Simulation summary

- SrC2-II [C2/c]: rSCAN calculated E_g^dir 3.015 eV
- K₂PbSnCl₆ [P4/mmm, #123]: DFT-LDA directionally averaged hole effective mass (harmonic mean) 0.131 m₀
- Sr₃ZrTi₂O₉ [P4/mmm, #123]: CHGNet 0.3.0 (machine-learned potential) volume 13.2 Å^3/atom
- ordered Ga₀.₈Al₀.₂P₀.₄As₀.₆ [R3m, #160], (0001)-plane biaxial strain: +1%: DFT-LDA (0001) out-of-plane strain -0.479 %
- MnWO₄ [P2/c, #13], ferromagnetic configuration: HSE max. atomic spin moment m_s 4.511 μ_B; vs experimental value: MnWO4 (P2/c): ordered moment 4.42 μB (for Mn)
- Ru₃PtNi₃Ge₄ [P3m1, #156], (0001)-plane biaxial strain: -0.75%: GGA-PBEsol volume 13.6 Å^3/atom
- HfNCl [R-3m], +1.5% biaxial strain in the (0001) plane, other dimensions held: PBE+D3(BJ) (remark: without LO-TO splitting) top zone-centre optical mode 621 1/cm; vs experimental value: unstrained HfNCl (R-3m): highest zone-centre phonon 633 cm⁻¹ (Raman spectroscopy)
- CuAu-ordered Al₀.₅Ga₀.₅N [P4̄m2, #115], (001)-plane biaxial strain: -2%: DFT-LDA volume 10.7 Å^3/atom
- Al2NP [P3m1], +2.4% uniaxial strain along [1-100]: PW91 volume 15.7 Å^3/atom
- TiW₂B₆ [R3̄m, #166], in the TiMn₂B₆ lattice: r²SCAN N(E) within ~0.2 eV of E_F 0.371 states/eV per atom
- Ti₃WSi₈ [Amm2, #38], [100] axis strained uniaxially by +2%: GGA-PBE N(E) within ~0.4 eV of E_F 0.426 states/eV per atom, strain energy E_s 3.954 meV per atom, uniaxial stress σ (positive in tension) 4.403 GPa
- VGe3 [Pm-3n]: PET-OMat-S (machine-learned potential) E_form 0.18 eV/atom
- Ca2SbCl [P3m1]: GGA-PBE calculated E_g^dir 1.493 eV
- MgSnZn₂O₄ [Cm, #8], [001] axis strained uniaxially by +1.5%: rev-vdW-DF2 unit-cell parameter a 4.920 angstrom, b-axis length 4.252 angstrom, lattice constant c 9.915 angstrom, mass per unit volume 5.563 g/cm^3, mean nearest-neighbour (NN) spacing 2.035 angstrom, minimum first-shell coordination distance d_min of Sn 2.140 angstrom
- ordered Ge₀.₅Sn₀.₅O [Pma2, #28]: HSE06@PBE calculated E_g^dir 3.084 eV
- ZrWTe₈ [P422, #89]: r²SCAN N(E) within ~0.2 eV of E_F 0.263 states/eV per atom
- Ba₂MnMoO₆ [Fm3̄m, #225], (001)-plane biaxial strain: +1.5%: GGA-PBEsol max. atomic spin moment m_s 3.594 μ_B, average in-plane stress (tensile positive) 0.943 GPa; vs experimental value: unstrained Ba2MnMoO6 (Fm-3m): ordered moment 3.87 μB (for Mn, 1.5 K, neutron powder diffraction)
- chalcopyrite BeSnAs2 [I-42d], -0.5% uniaxial strain along [110]: PET-OMAD-S+D3(BJ) (machine-learned potential) volume 21.1 Å^3/atom
- zinc-blende GaN [F-43m], +1.5% biaxial strain in the (001) plane, other dimensions held: DFT-LDA calculated energy band gap 1.32 eV; vs experimental value: unstrained GaN (zincblende, F-43m): band gap 3.3 eV (0 K, direct)
- MgSiO3 [Pbcn], -1.5% biaxial strain in the (010) plane: rigid-ion Morse (force field) volume 10.9 Å^3/atom; vs experimental value: unstrained MgSiO3 (Pbcn): volume 11.19 Å³/atom (diffraction)
- cubic PbTiO₃ [Pm3̄m, #221]: GGA-PBEsol volume 12.0 Å^3/atom; vs experimental value: PbTiO3 (P4mm): volume 12.68 Å³/atom (298 K, diffraction)
- TiO2 [Pnma], -4.5% biaxial strain in the (001) plane, other dimensions held: GGA-PBEsol lowest q = 0 optical phonon frequency ν_opt (minus sign if imaginary) 68.06 1/cm, one-third of the trace of the high-frequency dielectric tensor 4.478, zero-frequency electronic refractive index (directional average) 2.116; vs experimental value: unstrained TiO2 (phase not stated): refractive index 2.71 (average index); unstrained TiO2 (rutile, P42/mnm): electronic permittivity 7.3 (square of refractive index)
- Y₃Ga₂Al₃N₈ [P3m1, #156]: GGA-PBE E_form -1.01 eV/atom
- LuGa₂AlS₆ [R3, #146]: SevenNet-l3i5+D3(BJ) (machine-learned potential) E_form -1.12 eV/atom